Formula & Space group & Case & Method & Cell volume per atom [Å3/atom] & measured \\
\hline
tetragonal AgGaS2 & - & Cc input geometry & PBEsol & 21 & volume = 21.30 Å³/atom (diffraction) \\
SnTe & P6_3/mmc & wurtzite starting geometry & PBEsol & 39 & SnTe (Fm-3m): volume = 31.55 Å³/atom (diffraction) \\